{"formula": "C15H26O3S", "sg": "P1, #1", "case": "pressurized to 0.5 GPa", "expt.": "C15H26O3S (P1) at ambient pressure: volume = 8.56 Å³/atom (293 K, diffraction)", "xc": "rVV10", "volume [Å³/atom]": 7.8}
{"formula": "Ni-Cu compound Ni2Cu", "sg": "P-3m1, #164", "case": "(0001)-plane biaxial strain: -1.5%", "xc": "revTPSS", "volume [Å³/atom]": 10.4}
{"formula": "C6F4I2", "sg": "P21/c, #14", "case": "(001)-plane biaxial strain: -1%", "expt.": "unstrained C6F4I2 (P21/c): volume = 17.39 Å³/atom (180 K, diffraction)", "xc": "r2SCAN+D3(BJ)", "volume [Å³/atom]": 17.6}
{"formula": "Sc-Cr-Ni compound Sc2CrNi9", "sg": "P4/mmm, #123", "case": "+1.5% strain applied along the [001] axis", "xc": "BEEF-vdW", "volume [Å³/atom]": 12.4}
{"formula": "NbW2CN2", "sg": "Amm2, #38", "xc": "DFT-r2SCAN", "volume [Å³/atom]": 10.5}
{"formula": "silver silicide (Ag5Si)", "sg": "Amm2, #38", "case": "+3% strain applied along the [100] axis", "xc": "SCC-DFTB (tight binding)", "volume [Å³/atom]": 19.1}
{"formula": "Mn-Co-Ga compound Mn3CoGa4", "sg": "P4/mmm, #123", "xc": "PET-OMat-S (machine-learned potential)", "volume [Å³/atom]": 13.1}
{"formula": "Ti-Mo-Cu compound Ti6MoCu", "sg": "I4/mmm, #139", "xc": "r2SCAN+SOC", "volume [Å³/atom]": 16.1}
{"formula": "Ir-Al compound IrAl2", "sg": "Fm-3m, #225", "xc": "DFT-r2SCAN", "volume [Å³/atom]": 16.7}
{"formula": "MnCo5Sb", "sg": "P4/mmm", "xc": "DFT-PBEsol", "volume [Å³/atom]": 12.1}
{"formula": "Pt-Co-Ni compound Pt4CoNi", "sg": "P4/nmm, #129", "xc": "DFT-PBEsol", "volume [Å³/atom]": 13.6}
{"formula": "ordered HgSe0.8Te0.2", "sg": "P3m1, #156", "case": "-0.5% strain applied along the [0001] axis", "xc": "DFT-PBEsol", "volume [Å³/atom]": 30.1}
{"formula": "lithium gold selenide (LiAuSe)", "sg": "Cmcm, #63", "xc": "DFT (LDA)", "remark": "doubtful: it relaxed to a cell whose proportions differ from the given one's by over 8%", "volume [Å³/atom]": 23.2}
{"formula": "Sr2MgO2I2", "sg": "C2/m, #12", "xc": "MACE-MPA-0 (machine-learned potential)", "volume [Å³/atom]": 26.1}
{"formula": "Ti3C2As", "sg": "P63/mmc, #194", "case": "(10-10)-plane biaxial strain: -2%", "xc": "PET-OMAD-S (machine-learned potential)", "volume [Å³/atom]": 11.6}
{"formula": "ordered Hf0.25Ti0.75O2", "sg": "P422, #89", "xc": "DFT-r2SCAN", "volume [Å³/atom]": 9.9}